Calculated properties

MgNb2O6 [Pbcn] was studied in DFT-PBEsol, where its lattice constant a equals 14.20 Å, its lattice constant b equals 5.700 Å, its lattice constant c equals 5.014 Å, its density equals 5.011 g/cm³ and its mean distance to the nearest neighbour equals 1.891 Å. In the lab, it shows a = 14.188, b = 5.7, c = 5.033 Å (diffraction, on the paper's own axes) and a density of 4.99 g/cm³ (magnocolumbite).
GeSi11 [P3m1] was studied in DFT-PBEsol, where its elastic constant C13 equals 42.93 GPa, its elastic constant C33 equals 188.8 GPa, its elastic constant C44 equals 55.11 GPa, its Poisson's ratio (Hill average) equals 0.229, its Vickers hardness (empirical estimate) equals 9.183 GPa and its longitudinal speed of sound in a polycrystal equals 8.140 km/s.
Pb$_3$GeSn$_2$ [Cm, #8] was studied in MACE-MPA-0 (machine-learned potential), where its shear modulus (Hill average) equals 8.30 GPa, its Young's modulus (Hill average) equals 22.85 GPa, its Poisson's ratio (Hill average) equals 0.377, its longitudinal speed of sound in a polycrystal equals 2.448 km/s, its transverse speed of sound in a polycrystal equals 1.087 km/s and its elastic Debye temperature equals 109.9 K.
Within PET-OMat-S+D3(BJ) (machine-learned potential), CuTaS$_3$ [Pnma, #62] (+2.4% biaxial strain in (001), no Poisson relaxation) is found to have an energy relative to the unstrained cell of 9.374 meV/atom and a mean in-plane stress, positive in tension of 3.114 GPa.